r²SCAN gives Y4Cu3Au (space group No. 25) a unscreened plasma energy of free electrons of 3.52 eV, a least unscreened plasma energy over polarisations of 2.88 eV, a lowest plasmon of 12.33 eV, a plasmonic quality −ε1/ε2 at 633 nm of 0.82, a sunlight absorbed by an opaque piece of 38 % and a daylight through a 10 nm film of 41 %.
r²SCAN predicts that SmPtAl (space group No. 62) has a unscreened plasma energy of free electrons of 3.34 eV, a least unscreened plasma energy over polarisations of 2.68 eV, a lowest plasmon of 14.82 eV, a plasmonic quality −ε1/ε2 at 633 nm of 0.15, a sunlight absorbed by an opaque piece of 41 % and a daylight through a 10 nm film of 29 %.
r2SCAN+rVV10 predicts that Cs2NaGeSb2 (space group Ibam) has a unscreened plasma energy of free electrons of 1.74 eV, a least unscreened plasma energy over polarisations of 0.32 eV, a lowest plasmon of 0.77 eV, an interband onset of 1.32 eV, a width of clear window above plasmon of 0.55 eV and a sunlight absorbed by an opaque piece of 66 %.
r²SCAN predicts that Mn3Sn (space group No. 223) has a unscreened plasma energy of free electrons of 3.46 eV, a lowest plasmon of 16.04 eV, a plasmonic quality −ε1/ε2 at 633 nm of 0.20, a sunlight absorbed by an opaque piece of 43 %, a daylight through a 10 nm film of 27 % and a mean interband ε2 from 800 to 2500 nm of 37.
r2SCAN+rVV10 gives Y6Bi3Sb2Se (space group No. 12) a unscreened plasma energy of free electrons of 3.04 eV, a least unscreened plasma energy over polarisations of 2.98 eV, a lowest plasmon of 0.73 eV, a width of clear window above plasmon of 0.00 eV, a sunlight absorbed by an opaque piece of 62 % and a daylight through a 10 nm film of 36 %.
r²SCAN gives Zr3Pd2Cu (space group No. 123) a unscreened plasma energy of free electrons of 4.79 eV, a least unscreened plasma energy over polarisations of 4.72 eV, a lowest plasmon of 12.24 eV, a plasmonic quality −ε1/ε2 at 633 nm of 0.91, a sunlight absorbed by an opaque piece of 35 % and a daylight through a 10 nm film of 45 %.
r²SCAN gives SrLaAu2 (space group P4/mmm) a unscreened plasma energy of free electrons of 5.57 eV, a least unscreened plasma energy over polarisations of 5.47 eV, a lowest plasmon of 2.80 eV, a width of clear window above plasmon of 0.00 eV, a plasmonic quality −ε1/ε2 at 633 nm of 1.1 and a sunlight absorbed by an opaque piece of 36 %.
r²SCAN gives Ca3RhIn3Sn2 (space group No. 189) a unscreened plasma energy of free electrons of 3.65 eV, a least unscreened plasma energy over polarisations of 3.59 eV, a lowest plasmon of 12.24 eV, a plasmonic quality −ε1/ε2 at 633 nm of 0.03, a sunlight absorbed by an opaque piece of 46 % and a daylight through a 10 nm film of 24 %.
r2SCAN+rVV10 gives CaPdBi2 (space group No. 129) a unscreened plasma energy of free electrons of 4.94 eV, a least unscreened plasma energy over polarisations of 2.39 eV, a lowest plasmon of 13.41 eV, a plasmonic quality −ε1/ε2 at 633 nm of 1.4, a sunlight absorbed by an opaque piece of 30 % and a daylight through a 10 nm film of 45 %.
r²SCAN predicts that BaAu4Sn (space group No. 12) has a unscreened plasma energy of free electrons of 3.40 eV, a least unscreened plasma energy over polarisations of 3.11 eV, a lowest plasmon of 9.61 eV, a plasmonic quality −ε1/ε2 at 633 nm of 0.52, a sunlight absorbed by an opaque piece of 38 % and a daylight through a 10 nm film of 31 %.
r²SCAN predicts that Y2Ir12P7 (space group No. 147) has a unscreened plasma energy of free electrons of 2.39 eV, a least unscreened plasma energy over polarisations of 2.01 eV, a lowest plasmon of 22.03 eV, a sunlight absorbed by an opaque piece of 51 %, a daylight through a 10 nm film of 25 % and a width of hyperbolic range of 0.00 eV.
r²SCAN gives Ta3Ga2 (space group No. 127) a unscreened plasma energy of free electrons of 3.90 eV, a least unscreened plasma energy over polarisations of 3.25 eV, a lowest plasmon of 19.95 eV, a sunlight absorbed by an opaque piece of 46 %, a daylight through a 10 nm film of 26 % and a width of hyperbolic range of 0.00 eV.
r²SCAN predicts that SrPd3Al5 (space group No. 63) has a unscreened plasma energy of free electrons of 4.40 eV, a least unscreened plasma energy over polarisations of 2.79 eV, a lowest plasmon of 14.30 eV, a plasmonic quality −ε1/ε2 at 633 nm of 1.0, a sunlight absorbed by an opaque piece of 34 % and a daylight through a 10 nm film of 42 %.
r²SCAN predicts that La4PdIn3 (space group No. 123) has a unscreened plasma energy of free electrons of 3.56 eV, a least unscreened plasma energy over polarisations of 3.07 eV, a lowest plasmon of 11.18 eV, a plasmonic quality −ε1/ε2 at 633 nm of 0.10, a sunlight absorbed by an opaque piece of 41 % and a daylight through a 10 nm film of 23 %.
r²SCAN gives Hf3NbRu2 (space group No. 123) a unscreened plasma energy of free electrons of 4.85 eV, a least unscreened plasma energy over polarisations of 3.91 eV, a lowest plasmon of 15.30 eV, a plasmonic quality −ε1/ε2 at 633 nm of 0.01, a sunlight absorbed by an opaque piece of 41 % and a daylight through a 10 nm film of 21 %.
r²SCAN gives La2RhCuGe2 (space group No. 187) a unscreened plasma energy of free electrons of 3.75 eV, a least unscreened plasma energy over polarisations of 1.92 eV, a lowest plasmon of 13.00 eV, a plasmonic quality −ε1/ε2 at 633 nm of 0.33, a sunlight absorbed by an opaque piece of 44 % and a daylight through a 10 nm film of 42 %.
r²SCAN gives Ni5SnP (space group No. 123) a unscreened plasma energy of free electrons of 3.99 eV, a least unscreened plasma energy over polarisations of 3.83 eV, a lowest plasmon of 18.64 eV, a plasmonic quality −ε1/ε2 at 633 nm of 0.37, a sunlight absorbed by an opaque piece of 39 % and a daylight through a 10 nm film of 29 %.
r²SCAN gives ScTa2Ru3 (space group No. 123) a unscreened plasma energy of free electrons of 3.91 eV, a least unscreened plasma energy over polarisations of 2.40 eV, a lowest plasmon of 15.66 eV, a sunlight absorbed by an opaque piece of 45 %, a daylight through a 10 nm film of 18 % and a width of hyperbolic range of 0.00 eV.
r²SCAN predicts that La2PdPt3In2 (space group P3m1) has a unscreened plasma energy of free electrons of 4.41 eV, a least unscreened plasma energy over polarisations of 3.24 eV, a lowest plasmon of 11.88 eV, a plasmonic quality −ε1/ε2 at 633 nm of 0.36, a sunlight absorbed by an opaque piece of 40 % and a daylight through a 10 nm film of 40 %.
r²SCAN gives SrZn4Sn3 (space group No. 123) a unscreened plasma energy of free electrons of 4.30 eV, a least unscreened plasma energy over polarisations of 3.37 eV, a lowest plasmon of 12.34 eV, a sunlight absorbed by an opaque piece of 38 %, a daylight through a 10 nm film of 21 % and a width of hyperbolic range of 0.00 eV.
r²SCAN predicts that LaMgZn17 (space group No. 160) has a unscreened plasma energy of free electrons of 3.98 eV, a least unscreened plasma energy over polarisations of 3.73 eV, a lowest plasmon of 12.28 eV, a plasmonic quality −ε1/ε2 at 633 nm of 0.45, a sunlight absorbed by an opaque piece of 26 % and a daylight through a 10 nm film of 10 %.
r²SCAN predicts that Rh9Ir2Cu (space group No. 123) has a unscreened plasma energy of free electrons of 5.78 eV, a least unscreened plasma energy over polarisations of 4.17 eV, a lowest plasmon of 8.97 eV, a plasmonic quality −ε1/ε2 at 633 nm of 1.0, a sunlight absorbed by an opaque piece of 18 % and a daylight through a 10 nm film of 10 %.
r²SCAN predicts that Ca2Pd4GeSi3 (space group P-4m2) has a unscreened plasma energy of free electrons of 5.44 eV, a least unscreened plasma energy over polarisations of 3.84 eV, a lowest plasmon of 14.73 eV, a plasmonic quality −ε1/ε2 at 633 nm of 1.2, a sunlight absorbed by an opaque piece of 30 % and a daylight through a 10 nm film of 41 %.
r²SCAN predicts that Ca3Ge2N2 (space group P21/m) has a unscreened plasma energy of free electrons of 2.60 eV, a least unscreened plasma energy over polarisations of 0.50 eV, a lowest plasmon of 1.44 eV, an interband onset of 0.68 eV, a width of clear window above plasmon of 0.00 eV and a sunlight absorbed by an opaque piece of 68 %.
r²SCAN gives RuPdZnSn (space group No. 47) a unscreened plasma energy of free electrons of 4.74 eV, a least unscreened plasma energy over polarisations of 4.50 eV, a lowest plasmon of 17.69 eV, a sunlight absorbed by an opaque piece of 47 %, a daylight through a 10 nm film of 33 % and a width of hyperbolic range of 0.00 eV.
r²SCAN gives Ca3Ga4Al4 (space group Immm) a unscreened plasma energy of free electrons of 3.25 eV, a least unscreened plasma energy over polarisations of 2.42 eV, a lowest plasmon of 13.45 eV, a plasmonic quality −ε1/ε2 at 633 nm of 0.11, a sunlight absorbed by an opaque piece of 37 % and a daylight through a 10 nm film of 14 %.
In the lab, LaAlSi (I41md) shows a plasma energy of 1.49 eV (single crystal, 295 K, infrared reflectivity). r²SCAN predicts that LaAlSi (space group No. 109) has a unscreened plasma energy of free electrons of 1.55 eV, a least unscreened plasma energy over polarisations of 1.41 eV, a lowest plasmon of 13.94 eV, a plasmonic quality −ε1/ε2 at 633 nm of 0.07, a sunlight absorbed by an opaque piece of 47 % and a daylight through a 10 nm film of 32 %.
r²SCAN predicts that La2MgRh3P4 (space group No. 115) has a unscreened plasma energy of free electrons of 3.97 eV, a least unscreened plasma energy over polarisations of 2.52 eV, a lowest plasmon of 16.62 eV, a sunlight absorbed by an opaque piece of 50 %, a daylight through a 10 nm film of 40 % and a width of hyperbolic range of 0.00 eV.
r²SCAN gives Nb4InC2Sb (space group No. 187) a unscreened plasma energy of free electrons of 3.98 eV, a least unscreened plasma energy over polarisations of 2.19 eV, a lowest plasmon of 17.92 eV, a sunlight absorbed by an opaque piece of 43 %, a daylight through a 10 nm film of 23 % and a width of hyperbolic range of 0.10 eV.
r²SCAN gives Hf2MnIr (space group No. 123) a unscreened plasma energy of free electrons of 4.46 eV, a least unscreened plasma energy over polarisations of 3.72 eV, a lowest plasmon of 16.20 eV, a sunlight absorbed by an opaque piece of 47 %, a daylight through a 10 nm film of 17 % and a width of hyperbolic range of 0.00 eV.
r²SCAN gives ordered Ba0.5Sr0.5Al2 (space group No. 216) a unscreened plasma energy of free electrons of 4.83 eV, a lowest plasmon of 11.74 eV, a plasmonic quality −ε1/ε2 at 633 nm of 0.53, a sunlight absorbed by an opaque piece of 36 %, a daylight through a 10 nm film of 25 % and a mean interband ε2 from 800 to 2500 nm of 40.
r²SCAN gives BaPdGe3 (space group No. 63) a unscreened plasma energy of free electrons of 4.86 eV, a least unscreened plasma energy over polarisations of 3.25 eV, a lowest plasmon of 12.47 eV, a plasmonic quality −ε1/ε2 at 633 nm of 0.10, a sunlight absorbed by an opaque piece of 39 % and a daylight through a 10 nm film of 30 %.